First-principles data

SrLaN4 (C2) by PET-OMAD-S (machine-learned potential) => lowest optical phonon at the zone centre (negative if imaginary) 93.91 cm⁻¹
double perovskite Ba2ScTaO6 (Fm-3m, No. 225) by MN15-L => calculated band gap 3.99 eV; vs measured: band gap = 4.66 eV (powder, diffuse reflectance)
GaAlAs2Sb4 (Cm, No. 8) by SevenNet-0 (machine-learned potential) (remark: without LO-TO splitting) => highest zone-center phonon 204 cm⁻¹
Nb5Fe (P4/mmm, No. 123), under biaxial strain of +1.6% in the (001) plane, other dimensions fixed by MEAM (force field) (remark: without LO-TO splitting) => highest zone-center phonon 206 cm⁻¹
Na2CdO2 (I4/mmm, No. 139) by r2SCAN => electron effective mass 0.52 electron masses
Sn4S6TeSe (P1, No. 1) by optB88-vdW (remark: doubtful) => hole mass (harmonic mean over directions) 0.730 m_e
FeNiZn2 (P4/mmm, No. 123) by PBEsol => elastic constant C12 72.29 GPa, elastic constant C13 140.3 GPa, elastic constant C33 197.9 GPa, elastic constant C44 113.9 GPa, largest spin moment on one atom 2.338 μB, Poisson's ratio (Hill average) 0.311
MgZnTe2 (I-42d) by PBEsol => volume 30.6 Å³ per atom